LAK run on silver, pressure: 6 GPa finished: density of states within about 0.2 eV of the Fermi level = 0.264 states/eV per atom, mean Fermi velocity = 14.59 10⁵ m/s, Drude plasma energy (mean over directions) = 9.213 eV, resistivity times mean free path, ρλ (mean over directions) = 8.709 10⁻¹⁶ Ω m² [observed: Ag (Fm-3m) at ambient pressure: plasma energy = 9.02 eV (Drude fit to optical data)]
PBEsol run on yttrium orthoaluminate [No. 167], uniaxial strain ε = +1.5% along [0001] finished: mean electronic relative permittivity = 4.278 [observed: unstrained YAlO3 (orthorhombic distorted perovskite (Pbnm), Pnma): electronic permittivity = 3.677 (single crystal, along a, 300 K, spectroscopic ellipsometry)]
PET-OMat-S (machine-learned potential) run on CoSnSb2 [No. 160] finished: lowest optical phonon at the zone centre (negative if imaginary) = 29.82 cm⁻¹
PBE run on Li3CuB4C4 [No. 10], uniaxial strain ε = +3% along [001] finished: longest distance from B to its first shell of neighbours = 1.602 Å, mean transverse strain = -0.578 %